Calculated properties

compound	symmetry	system	method	remark	result	experimental value
Pb₂HfSnO₆	Pmm2	+1.6% [100] uniaxial strain	GGA-PBEsol	-	longest distance from Sn to its first shell of neighbours 2.121 Å; mean transverse strain -0.386 %	-
Pb₂InVO₆	Pmm2	-	rev-vdW-DF2	-	energy of formation -1.8 eV per atom	-
FeCoPt₂	R3m	-	GGA-PBEsol	-	calculated band gap 0.0 eV	-
GaAl₄PAs₄	R3m	-	BLYP	-	mean electron mass 0.11 electron masses	-
Zr₃Ta₅C₈	R3̄m	-0.8% [0001] uniaxial strain	MACE-MPA-0 (machine-learned potential)	-	energy relative to the unstrained cell 1.173 meV/atom; uniaxial stress, positive in tension -3.987 GPa	-
Hg₅Se₂Te₃	R3m	-	PBE0	-	calculated band gap 0.2 eV	-
Cs₂CuAsBr₆	P4/mmm	under 6 GPa pressure	GGA-PBEsol	-	volume 26 Å³ per atom	-
NaLiB2O4	I-4	I-4 order with 100% unlike pairs	GGA-PBE	-	lattice constant a 4.479 Å; lattice constant c 6.483 Å; density 2.950 g/cm³; mean distance to the nearest neighbour 1.662 Å	-
brookite titanium dioxide	Pbca	-1% [001] uniaxial strain	GGA-PBE	-	mean electron mass 1.81 electron masses	unstrained TiO2 (anatase, I41/amd): electron mass = 1 m_e (approximate)
NbMoSe₂Te₂	Pm	-	GGA-PBE	-	calculated band gap 0.0 eV	-
Sr2HfZrO6	Fm-3m	at 3 GPa	r²SCAN	-	lattice constant a 8.211 Å; density 6.491 g/cm³; mean distance to the nearest neighbour 2.216 Å; mean distance from the Zr site to its 6 nearest neighbours 2.064 Å	-
Lu₃Sc₅Te	P6̄2m	-	GGA-PBE	-	density of states within about 0.2 eV of the Fermi level 1.155 states/eV per atom	-
LiCoGa₂	Fm3̄m	-	LDA	-	density of states within about 0.2 eV of the Fermi level 0.492 states/eV per atom; mean Fermi velocity 5.990 10⁵ m/s; shear modulus (Hill average) 60.20 GPa; Young's modulus (Hill average) 156.4 GPa; elastic constant C11 161.2 GPa; elastic constant C12 114.4 GPa	-
W₂MoO₉	Cmmm	+1.5% [001] uniaxial strain	GGA-PBE	-	energy relative to the unstrained cell 5.035 meV/atom; uniaxial stress, positive in tension 8.137 GPa	-
Cs₂SnClI₅	I4mm	under 2 GPa pressure	PET-OMat-S (machine-learned potential)	-	volume 40 Å³ per atom	-
CdI2-type platinum diselenide	-	under 2 GPa pressure	PBE+D3(BJ)	-	volume 19 Å³ per atom	PtSe2 (P-3m1) at ambient pressure: volume = 20.18 Å³/atom (diffraction)
FeMnB₈	P2/m	-	GGA-PBEsol	-	net moment 0.0 μB per atom	-
CdZnSSe	P3m1	(0001) plane strained biaxially by +2.4%, remaining dimensions unchanged	SevenNet-0 (machine-learned potential)	-	lowest optical phonon at the zone centre (negative if imaginary) 52.16 cm⁻¹	-
CuZnAsBr	-	sheet	PBEsol+SOC	-	density of states within about 0.2 eV of the Fermi level 0.241 states/eV per atom	-
TaIrCoNi	Pmmm	-	GGA-PBEsol	without LO-TO splitting	top optical phonon 257 cm⁻¹	-
LaTaN₂O	Fmmm	+1% [010] uniaxial strain	r²SCAN	-	lattice constant a 7.900 Å; lattice constant b 8.112 Å; lattice constant c 8.252 Å; density 9.139 g/cm³; mean distance to the nearest neighbour 2.149 Å; shortest distance from Ta to its first shell of neighbours 2.035 Å	-
CrNiSe₂	P3̄m1	-	GGA-PBEsol	-	lattice constant a 3.596 Å; lattice constant c 5.552 Å; density 7.174 g/cm³; mean distance to the nearest neighbour 2.488 Å; shortest distance from Cr to its first shell of neighbours 2.518 Å; longest distance from Cr to its first shell of neighbours 2.776 Å	-
TeMoS₆	P4/mmm	-	GGA-PBE	-	density 2.885 g/cm³; mean distance to the nearest neighbour 2.368 Å; lattice constant a 6.995 Å; lattice constant c 4.893 Å; mean distance from the S site to its 2 nearest neighbours 2.464 Å	-
HfTaB2	P4/mmm	on the lattice of HfTaC2	r²SCAN	-	lowest optical phonon at the zone centre (negative if imaginary) 156.1 cm⁻¹	-